rhombohedral Po
functional: SG4
atomic volume: 35.1 A^3/atom
experimental value: volume 36.61 Å³/atom (diffraction)

Rb$_2$PbO$_3$ (110) surface (Pnma, No. 62), 7.9 Å film
functional: HSE06
calculated E$_g$: 3.17 eV

CaYSe$_2$ (P4/mmm, No. 123), S atom occupying a Se lattice site (next to 4 Ca and 2 Y), 5% S
functional: r2SCAN
average DOS within approximately ±0.4 eV of the Fermi level: 0.304 states/eV per atom

Zr3Ni4Sb2As2 (Fmm2), neutral As vacancy, 33-atom cell, from the pure elements
functional: r2SCAN
formation energy E$_f$: 5.16 eV